{"compound": "ErFeZn2", "space_group": "P1", "method": "r²SCAN", "volume [Å³/atom]": 17}
{"compound": "PtSnO4", "space_group": "Pmc2_1, #26", "method": "HSE", "computed least direct gap [eV]": 3.23}
{"compound": "silicon nitride (Si3N4)", "space_group": "Pmn2_1, #31", "method": "r²SCAN", "volume [Å³/atom]": 10, "measured": "Si3N4 (P63/m): volume 10.42 Å³/atom (diffraction)"}
{"compound": "Mn4IrGa", "space_group": "Amm2", "method": "r²SCAN", "formation energy [eV/atom]": -0.3}
{"compound": "AgGeF3", "space_group": "P2_1/c, #14", "method": "r²SCAN+rVV10", "density [g/cm³]": 5.06, "energy above competing phases [meV/atom]": 47, "cohesive energy [eV/atom]": 3.91}
{"compound": "AgV2O5", "space_group": "Pnma, #62", "method": "r²SCAN+U", "density [g/cm³]": 4.48, "energy above competing phases [meV/atom]": 6}
{"compound": "Nb4Mn6NiBe(01-12) surface", "space_group": "P-3m1, #164", "system": "NM calculation", "method": "GGA-PBEsol", "surface energy [J/m2]": 3.3}
{"compound": "TlCu3Ti2S5", "space_group": "P2_1/m, #11", "method": "GGA-PBEsol", "density [g/cm³]": 5.90, "energy above competing phases [meV/atom]": 111, "states at Fermi level [per eV per atom]": 0.39}
{"compound": "NaAgNb4Br4F24", "space_group": "P-1", "method": "rev-vdW-DF2", "volume [Å³/atom]": 18}
{"compound": "Au2GeMoO6", "space_group": "P2_1/m, #11", "method": "r²SCAN", "computed band gap [eV]": 0.3}
{"compound": "Mg2MnAl2V3O2(PO4)4(OH)F", "space_group": "Pm", "method": "r²SCAN+U", "formation energy [eV/atom]": -2.6}
{"compound": "MoPdAg2", "space_group": "C2/m, #12", "method": "r²SCAN", "formation energy [eV/atom]": 0.0}
{"compound": "InTe2", "space_group": "Pmma, #51", "method": "r²SCAN+rVV10", "density [g/cm³]": 5.72, "energy above competing phases [meV/atom]": 10, "cohesive energy [eV/atom]": 2.90}
{"compound": "Ca3AlAs3", "space_group": "P6_3/m, #176", "method": "r²SCAN", "bulk modulus [GPa]": 42}
{"compound": "K2VMnH6", "space_group": "Fm-3m, #225", "system": "double counting: fixed, kelvin: 600", "method": "PBEsol+DMFT at 600 K with a fixed double counting, paramagnetic", "paramagnet's gap by DMFT [eV]": 0.9, "paramagnet's largest lasting local moment along one axis by DMFT [μB]": 4.30, "largest instantaneous local moment along one axis by DMFT [μB]": 4.36}
{"compound": "NbNi3P3", "space_group": "P6_3/mmc, #194", "method": "r²SCAN+rVV10", "density [g/cm³]": 6.60, "energy above competing phases [meV/atom]": 169, "cohesive energy [eV/atom]": 5.13, "states at Fermi level [per eV per atom]": 0.43}
{"compound": "SrSnN2", "space_group": "R-3m, #166", "method": "r²SCAN+rVV10", "formation energy [eV/atom]": -0.5}
{"compound": "Cr8B", "space_group": "Pmmn, #59", "method": "r²SCAN", "largest atomic moment [μB]": 2.46, "magnetisation [T]": 0.00, "size of the spin polarisation at Fermi level [%]": 0.00}
{"compound": "Mg2Rh2O5", "space_group": "Pbam, #55", "system": "NM calculation", "method": "r²SCAN+U", "density [g/cm³]": 6.19}
{"compound": "Ca3ScPS3", "space_group": "P4/mmm", "system": "light: sun, lifetime: 1, gap: HSE06, bands: semilocal", "method": "AMSET (on r²SCAN's bands)", "mobility of electrons in the cell [cm²/(V s)]": 198.0, "mobility of holes in the cell [cm²/(V s)]": 134.4}
{"compound": "SrLaFe2HO5", "space_group": "P4/mmm, #123", "method": "r²SCAN+U", "magnetic moment [μB/atom]": 0.0}
{"compound": "ReN", "space_group": "P63/mmc", "method": "r²SCAN", "volume [Å³/atom]": 10}
{"compound": "MnSi2Bi", "space_group": "P4/mmm, #123", "method": "r²SCAN+rVV10", "density [g/cm³]": 7.81, "energy above competing phases [meV/atom]": 69, "cohesive energy [eV/atom]": 4.05, "states at Fermi level [per eV per atom]": 0.28}
{"compound": "berlinite (AlPO4)", "space_group": "P3221", "method": "r²SCAN+rVV10", "shear modulus [GPa]": 33, "Young's modulus [GPa]": 77, "measured": "shear modulus 33 GPa (berlinite, 298 K, isotropic average, constant electric field)"}